DFT results

Task: estimate the PBEsol result for CaC6 (space group R-3m).
Answer: e-ph resistivity at room temperature (I ∥ ab) 14.05 μΩ-cm, phonon-limited resistivity along the c axis at room temperature 51.58 μΩ-cm, electron-phonon interaction constant lambda 0.796 and electron MFP at room temperature 7.180 nm
Measurements on CaC6 (R-3m) find a resistivity of 46 μΩ cm (in the basal plane, 300 K, dc four-probe) and an electron–phonon coupling constant of 0.71 (by McMillan's formula, McMillan formula).

Q: What does r2SCAN give for BaPdZn2 (space group R3m)?
A: The e-ph resistivity at room temperature (I ∥ ab) is 23.98 μΩ-cm, the phonon-limited resistivity along the c axis at room temperature is 69.09 μΩ-cm, the electron-phonon interaction constant lambda is 0.627 and the electron MFP at room temperature is 4.838 nm.

Q: What does r2SCAN give for Al3ZnTi3Si2 (space group No. 189) (remark: doubtful)?
A: The e-ph resistivity at room temperature (I ∥ ab) is 117.3 μΩ-cm, the phonon-limited resistivity along the c axis at room temperature is 146.0 μΩ-cm, the electron-phonon interaction constant lambda is 0.543 and the electron MFP at room temperature is 2.741 nm.

Task: estimate the r2SCAN result for HfZr3Ge2N2 (space group P3m1).
Answer: e-ph resistivity at room temperature (I ∥ ab) 18.95 μΩ-cm, phonon-limited resistivity along the c axis at room temperature 47.78 μΩ-cm, electron-phonon interaction constant lambda 0.640 and electron MFP at room temperature 5.031 nm

Q: What does r2SCAN give for NbCu2Al (space group P63/mmc) (remark: doubtful)?
A: The e-ph resistivity at room temperature (I ∥ ab) is 45.50 μΩ-cm, the phonon-limited resistivity along the c axis at room temperature is 21.14 μΩ-cm, the electron-phonon interaction constant lambda is 0.139 and the electron MFP at room temperature is 11.62 nm.

Q: What does PBEsol give for Ga3CuSc2 (space group No. 156) (keeping the Sc2AuGa3 lattice)?
A: The e-ph resistivity at room temperature (I ∥ ab) is 18.30 μΩ-cm, the phonon-limited resistivity along the c axis at room temperature is 52.76 μΩ-cm, the electron-phonon interaction constant lambda is 0.124 and the electron MFP at room temperature is 15.57 nm.

Task: estimate the r2SCAN result for In3P2As (space group No. 164) (uniaxial [0001] strain of +1%).
Answer: e-ph resistivity at room temperature (I ∥ ab) 47.26 μΩ-cm, phonon-limited resistivity along the c axis at room temperature 51.91 μΩ-cm, electron-phonon interaction constant lambda 1.155 and electron MFP at room temperature 2.720 nm

Task: estimate the r2SCAN result for Nb4MoN5 (space group No. 187).
Answer: e-ph resistivity at room temperature (I ∥ ab) 43.83 μΩ-cm, phonon-limited resistivity along the c axis at room temperature 58.98 μΩ-cm, electron-phonon interaction constant lambda 0.614 and electron MFP at room temperature 8.802 nm

Q: What does r2SCAN give for AlNi6Zr (space group No. 123)?
A: The e-ph resistivity at room temperature (I ∥ ab) is 17.48 μΩ-cm, the phonon-limited resistivity along the c axis at room temperature is 19.29 μΩ-cm, the electron-phonon interaction constant lambda is 0.111 and the electron MFP at room temperature is 14.89 nm.

Q: What does r2SCAN give for AlScGe (space group No. 139)?
A: The e-ph resistivity at room temperature (I ∥ ab) is 25.06 μΩ-cm, the phonon-limited resistivity along the c axis at room temperature is 23.05 μΩ-cm, the electron-phonon interaction constant lambda is 0.403 and the electron MFP at room temperature is 7.691 nm.

Q: What does PBEsol give for hexagonal MoP?
A: The e-ph resistivity at room temperature (I ∥ ab) is 11.42 μΩ-cm, the phonon-limited resistivity along the c axis at room temperature is 8.341 μΩ-cm, the electron-phonon interaction constant lambda is 0.268 and the electron MFP at room temperature is 11.23 nm.

Task: estimate the PBEsol result for Ni2LaP2 (space group No. 139) (under 7.5 GPa pressure).
Answer: e-ph resistivity at room temperature (I ∥ ab) 23.09 μΩ-cm, phonon-limited resistivity along the c axis at room temperature 13.70 μΩ-cm, electron-phonon interaction constant lambda 0.292 and electron MFP at room temperature 9.238 nm
In experiments on Ni2LaP2 (I4/mmm) at ambient pressure, the resistivity is 152 μΩ cm (polycrystal, 300 K, four-probe ac).

Task: estimate the r2SCAN result for Zn3Au2Y (space group No. 191).
Answer: e-ph resistivity at room temperature (I ∥ ab) 51.92 μΩ-cm, phonon-limited resistivity along the c axis at room temperature 18.58 μΩ-cm, electron-phonon interaction constant lambda 0.908 and electron MFP at room temperature 6.413 nm

Q: What does PBEsol give for Hf2Te (space group I4/mmm)?
A: The e-ph resistivity at room temperature (I ∥ ab) is 32.95 μΩ-cm, the phonon-limited resistivity along the c axis at room temperature is 27.82 μΩ-cm, the electron-phonon interaction constant lambda is 0.606 and the electron MFP at room temperature is 3.995 nm.

Task: estimate the PBEsol result for GaZnTi2 (space group No. 139) (keeping the Ti2ZnSn lattice).
Answer: e-ph resistivity at room temperature (I ∥ ab) 22.66 μΩ-cm, phonon-limited resistivity along the c axis at room temperature 51.65 μΩ-cm, electron-phonon interaction constant lambda 0.431 and electron MFP at room temperature 3.830 nm

Task: estimate the r2SCAN result for NiB (space group I41/amd).
Answer: e-ph resistivity at room temperature (I ∥ ab) 28.76 μΩ-cm, phonon-limited resistivity along the c axis at room temperature 44.00 μΩ-cm, electron-phonon interaction constant lambda 0.645 and electron MFP at room temperature 3.664 nm
Experimentally, NiB (Cmcm) has a resistivity of 50 μΩ cm (298 K) and a resistivity of 50 μΩ cm (295 K).

Q: What does PBEsol give for SnV2 (space group No. 139)?
A: The e-ph resistivity at room temperature (I ∥ ab) is 20.66 μΩ-cm, the phonon-limited resistivity along the c axis at room temperature is 25.13 μΩ-cm, the electron-phonon interaction constant lambda is 0.324 and the electron MFP at room temperature is 6.533 nm.

Task: estimate the PBEsol result for Ta2CoAl3 (space group R-3m) (at 7.5 GPa).
Answer: e-ph resistivity at room temperature (I ∥ ab) 34.13 μΩ-cm, phonon-limited resistivity along the c axis at room temperature 27.71 μΩ-cm, electron-phonon interaction constant lambda 0.352 and electron MFP at room temperature 4.290 nm

Q: What does r2SCAN give for NbHf2CN (space group No. 160)?
A: The e-ph resistivity at room temperature (I ∥ ab) is 46.12 μΩ-cm, the phonon-limited resistivity along the c axis at room temperature is 29.52 μΩ-cm, the electron-phonon interaction constant lambda is 0.298 and the electron MFP at room temperature is 7.752 nm.

Q: What does r2SCAN give for ZrHf3CN2 (space group No. 107) (keeping the Hf3NbCN2 lattice)?
A: The e-ph resistivity at room temperature (I ∥ ab) is 37.44 μΩ-cm, the phonon-limited resistivity along the c axis at room temperature is 32.15 μΩ-cm, the electron-phonon interaction constant lambda is 0.765 and the electron MFP at room temperature is 3.497 nm.

Q: What does r2SCAN give for V2CSn MAX phase (space group P63/mmc)?
A: The e-ph resistivity at room temperature (I ∥ ab) is 20.80 μΩ-cm, the phonon-limited resistivity along the c axis at room temperature is 44.26 μΩ-cm, the electron-phonon interaction constant lambda is 0.492 and the electron MFP at room temperature is 4.456 nm.

Task: estimate the PBEsol result for Ca2AgY (space group P4mm) (on the lattice of Ca2MgY).
Answer: e-ph resistivity at room temperature (I ∥ ab) 60.24 μΩ-cm, phonon-limited resistivity along the c axis at room temperature 43.67 μΩ-cm and electron MFP at room temperature 4.476 nm

Q: What does r2SCAN give for AuNiZr2 (space group No. 99)?
A: The e-ph resistivity at room temperature (I ∥ ab) is 21.53 μΩ-cm, the phonon-limited resistivity along the c axis at room temperature is 21.67 μΩ-cm, the electron-phonon interaction constant lambda is 0.339 and the electron MFP at room temperature is 6.561 nm.

Q: What does PBEsol give for ordered Ga0.4Al0.6 (space group No. 166)?
A: The e-ph resistivity at room temperature (I ∥ ab) is 5.559 μΩ-cm, the phonon-limited resistivity along the c axis at room temperature is 4.605 μΩ-cm, the electron-phonon interaction constant lambda is 0.716 and the electron MFP at room temperature is 10.88 nm.

Q: What does PBEsol give for LaCuO3 (space group R-3c) (-2.4% uniaxial strain along [0001])?
A: The e-ph resistivity at room temperature (I ∥ ab) is 26.46 μΩ-cm, the phonon-limited resistivity along the c axis at room temperature is 24.82 μΩ-cm, the electron-phonon interaction constant lambda is 0.328 and the electron MFP at room temperature is 7.240 nm.

Task: estimate the r2SCAN result for Al3IrMg2 (space group No. 166).
Answer: e-ph resistivity at room temperature (I ∥ ab) 22.78 μΩ-cm, phonon-limited resistivity along the c axis at room temperature 17.78 μΩ-cm, electron-phonon interaction constant lambda 0.443 and electron MFP at room temperature 9.304 nm

Task: estimate the r2SCAN result for CdPt2Ru (space group No. 123).
Answer: e-ph resistivity at room temperature (I ∥ ab) 15.46 μΩ-cm, phonon-limited resistivity along the c axis at room temperature 38.72 μΩ-cm, electron-phonon interaction constant lambda 0.389 and electron MFP at room temperature 6.419 nm

Q: What does r2SCAN give for Ti3Zr3Au2 (space group R32)?
A: The e-ph resistivity at room temperature (I ∥ ab) is 49.02 μΩ-cm, the phonon-limited resistivity along the c axis at room temperature is 49.47 μΩ-cm, the electron-phonon interaction constant lambda is 0.467 and the electron MFP at room temperature is 3.533 nm.

Task: estimate the r2SCAN result for CaPtGeSi2 (space group I4mm).
Answer: e-ph resistivity at room temperature (I ∥ ab) 26.74 μΩ-cm, phonon-limited resistivity along the c axis at room temperature 34.52 μΩ-cm, electron-phonon interaction constant lambda 0.534 and electron MFP at room temperature 6.986 nm

Task: estimate the PBEsol result for RuLaGe3 (space group No. 107).
Answer: e-ph resistivity at room temperature (I ∥ ab) 30.98 μΩ-cm, phonon-limited resistivity along the c axis at room temperature 18.18 μΩ-cm, electron-phonon interaction constant lambda 0.339 and electron MFP at room temperature 7.802 nm

Q: What does r2SCAN give for RhYPO (space group No. 129)?
A: The e-ph resistivity at room temperature (I ∥ ab) is 42.85 μΩ-cm, the phonon-limited resistivity along the c axis at room temperature is 2914 μΩ-cm, the electron-phonon interaction constant lambda is 0.718 and the electron MFP at room temperature is 3.995 nm.

Task: estimate the r2SCAN result for Al2CoTi (space group No. 123).
Answer: e-ph resistivity at room temperature (I ∥ ab) 14.43 μΩ-cm, phonon-limited resistivity along the c axis at room temperature 15.75 μΩ-cm, electron-phonon interaction constant lambda 0.258 and electron MFP at room temperature 7.557 nm